DFT results

BaNi2P2O8 [R-3] / CHGNet 0.3.0 (machine-learned potential) / V/N 12.6 Å3/atom; vs expt.: volume = 11.98 Å³/atom (173 K, diffraction)
Ge7Si5 [P3m1], under biaxial strain of -1.5% in the (10-10) plane / PET-OMAD-S (machine-learned potential) / V/N 21.0 Å3/atom